PBE0@PBE gives the (110) surface of ZnTe (film 8.6 angstroms in thickness) a CBM depth below vacuum of 2.6 eV. Experimentally, ZnTe (F-43m) has an electron affinity of 3.53 eV.
PBE+D3 gives a sheet of In6Se5S (Cm) (2 layers) (remark: doubtful) a CBM depth below vacuum of 4.8 eV.
PBE+D3(BJ) gives the (110) surface of ordered Ge0.5Si0.5O2 (C2221) (film 5.1 angstroms in thickness) a CBM depth below vacuum of 4.2 eV.
PBE predicts that a sheet of GeSe has a CBM depth below vacuum of 3.4 eV.
PBEsol gives the (010) surface of ordered In0.5Al0.5GaS3 (Cm) (film 7.4 angstroms in thickness) a CBM depth below vacuum of 4.7 eV.
PBE predicts that the (010) surface of ordered AlP0.5As0.25Sb0.25 (Cm) (film 4.1 angstroms in thickness) has a CBM depth below vacuum of 3.7 eV.
PBE predicts that the (110) surface of stishovite (SiO2) (P42/mnm) (film 6.0 angstroms in thickness) has a CBM depth below vacuum of 4.0 eV. In the lab, SiO2 (amorphous) shows an electron affinity of 0.9 eV (298 K).
HSE06@PBE gives the (11-20) surface of Sn2GeSeTe2 (P3m1) (4.3 Å film) a CBM depth below vacuum of 3.7 eV.
HSE03 predicts that the (10-10) surface of wurtzite CdTe (P63mc) (15.9 Å film) has a CBM depth below vacuum of 3.8 eV. Measurements on CdTe (F-43m) find an electron affinity of 4.28 eV (p-type).
PBE+D3 gives the (010) surface of CdAs (Pbca) (11.7 Å film) a CBM depth below vacuum of 4.0 eV.
PBE gives the (10-10) surface of 2H-Ge (6.9-Å-thick slab passivated with hydrogen) a CBM depth below vacuum of 3.0 eV.
LDA gives a 2D sheet of WS2 (P63/mmc) (4L) a CBM depth below vacuum of 4.3 eV. When WS2 (R3m) is measured, the electron affinity is 3.62 eV (film, 1 layer, inverse photoemission with UPS).
HSE06 predicts that the (10-10) surface of LiCl (P63mc) (film 6.8 angstroms in thickness) has a CBM depth below vacuum of 1.5 eV.
PBE predicts that the (010) surface of Li2AgCl3 (Immm) (film 10.5 angstroms in thickness) has a CBM depth below vacuum of 2.6 eV.
PBE+D3(BJ) gives the (110) surface of SnSeS (Imma) (film 5.4 angstroms in thickness) a CBM depth below vacuum of 4.8 eV.
PBEsol gives the (010) surface of In2GaSb2As (Cm) (4.5 Å film) a CBM depth below vacuum of 3.6 eV.